## WMoO6, sheet, +1.6% biaxial strain in its plane
HSE12s results
theoretical smallest direct gap: 4.336 eV
hole effective mass (harmonic mean over directions): 1.103 m0
ΔE vs. the undeformed cell: 5.182 meV atom⁻¹
mean normal membrane stress (tension positive): 3.150 N/m

## Al2B3N3P2 (R3m)
r2SCAN+rVV10 results
density of states within about 0.2 eV of the Fermi energy: 0.120 states/eV per atom

## NbRe (Cmmm)
DFT (LDA) results
density of states within about 0.2 eV of the Fermi energy: 0.594 states/eV per atom
avg. Fermi velocity vF: 7.008 10⁵ m/s

## HfPtSi (P-62m), on the lattice of TiPtSi
SevenNet-l3i5 (machine-learned potential) results
bulk modulus B: 274 GPa

## Nb2MnCu9 (P4/mmm), on the lattice of Nb2MnPt9
DFT (r2SCAN) results
net magnetization: 0.7 μ_B/atom

## Y2Pd3ZnSi4 (P-4m2), -1% biaxial strain in the (001) plane
hybrid DFT (HSE06) results
density of states within about 0.2 eV of the Fermi energy: 0.259 states/eV per atom
average in-plane normal stress (+ tensile, − compressive): -0.662 GPa

## Fe3Au2 (P4/mmm)
hybrid DFT (HSE06) results
theoretical E_gap: 0.0 eV

## Ge4RuP4 (P1), -1.5% uniaxial strain along [100]
MVS results
hole effective mass (harmonic mean over directions): 0.996 m0

## TiCrB4 (P6/mmm), on the lattice of MnCrB4
hybrid DFT (HSE06) results
theoretical E_gap: 0.0 eV

## TaRhAuZn (I-4m2)
OFR2 results
density of states within about 0.2 eV of the Fermi energy: 0.943 states/eV per atom
avg. Fermi velocity vF: 2.293 10⁵ m/s

## Li8WSe3O16 (P2)
hybrid DFT (HSE06) results
remark: doubtful: two programs disagree under PBEsol
avg. NN distance at the W site (6 neighbors): 1.940 angstrom

## TaZnCd2In3 (C2/m)
DFT-PBEsol results
theoretical E_gap: 0.0 eV

## Ga4Bi3Sb (I4mm)
DFT-PBEsol results
ρ: 8.434 g/cc
mean nearest-neighbor separation: 2.875 angstrom
lattice parameter a: 6.532 angstrom
c-axis length: 9.483 angstrom
avg. NN distance at the Ga site (12 neighbors): 3.314 angstrom

## hexagonal Laves phase Mn2Co3Ge (P63/mmc), -0.5% biaxial strain in the (11-20) plane
r2SCAN+rVV10 results
theoretical E_gap: 0.0 eV

## Lu6In2O (Fm-3m), -1% biaxial strain in the (001) plane
DFT (r2SCAN) results
V/N: 23 Å^3/atom

## full-Heusler MnCo2Si, -1.2% biaxial strain in the (001) plane
DFT-PBEsol results
ρ: 7.851 g/cc
mean nearest-neighbor separation: 2.399 angstrom
minimum distance from Si to its nearest neighbors: 2.399 angstrom
distance from Si to its farthest first-shell neighbor: 2.399 angstrom
strain along the (001) plane normal: 1.392 %

## Zr4InBi (Cmmm), +2% biaxial strain in the (100) plane
MVS results
density of states within about 0.2 eV of the Fermi energy: 0.576 states/eV per atom

## Rb2ScSbS4 (P2/m)
DFT (r2SCAN) results
bulk modulus B: 48 GPa

## UGe3 (Pm-3m)
DFT (r2SCAN) results
density of states within about 0.2 eV of the Fermi energy: 0.825 states/eV per atom
avg. Fermi velocity vF: 3.671 10⁵ m/s
Voigt–Reuss–Hill shear modulus: 58.83 GPa
polycrystalline Young's modulus (Hill): 151.2 GPa
second-order elastic constant C11: 173.9 GPa
second-order elastic constant C12: 89.06 GPa

## C9H3Cl2NO2S (C2/c)
DFT (LDA) results
CBM effective mass: 5.45 m0

## CsAuF4 (P4/mmm)
r2SCAN+rVV10 results
density of states within about 0.2 eV of the Fermi energy: 0.154 states/eV per atom

## C8H18N2Te4 (C2/m)
HSE06+D3(BJ) results
theoretical smallest direct gap: 1.714 eV
hole effective mass (harmonic mean over directions): 0.972 m0

## thortveitite-type Mn2V2O7, -2.4% biaxial strain in the (001) plane, other dimensions held
GAM results
net magnetization: 0.9 μ_B/atom

## WPt4 (I4/m)
PET-OMAD-S (machine-learned potential) results
second-order elastic constant C44: 138.2 GPa
Poisson's ratio (Hill): 0.332
polycrystalline longitudinal sound velocity: 4.441 km/s
polycrystalline shear wave velocity: 2.225 km/s
θD from the mean sound velocity: 301.5 K

## Sc4AsTeSe3 (P-1), P-1 order with 39% unlike pairs
hybrid DFT (HSE06) results
density of states within about 0.4 eV of the Fermi energy: 0.279 states/eV per atom

## LaTaO4 (Pbca)
DFT (r2SCAN) results
V/N: 14 Å^3/atom
experimental value: volume 13.66 Å³/atom (diffraction)

## TaZn2 (Fd-3m)
DFT-PBEsol results
V/N: 14 Å^3/atom

## Mo4Te5S3 (Cm)
r2SCAN+rVV10 results
ρ: 6.749 g/cc
mean nearest-neighbor separation: 2.534 angstrom
lattice parameter a: 28.09 angstrom
unit cell dimension b: 3.395 angstrom
c-axis length: 5.837 angstrom
∠(a, c) of the conventional cell: 98.72 deg

## Hf3N4 (Pnma)
DFT-PBEsol results
remark: doubtful
ΔEf: -1.7 eV/atom

## Ag2HfWO6 (R3)
DFT-PBEsol results
ΔEf: -1.9 eV/atom

## Sr4Zr3O10 (I4/mmm), -1% uniaxial strain along [110]
DFT (r2SCAN) results
lattice parameter a: 4.133 angstrom
c-axis length: 29.32 angstrom
ρ: 5.200 g/cc
mean nearest-neighbor separation: 2.208 angstrom
minimum distance from Zr to its nearest neighbors: 2.066 angstrom
distance from Zr to its farthest first-shell neighbor: 2.105 angstrom

## C5H9I4Hg2NO2 (P1)
rVV10 results
bulk modulus B: 12 GPa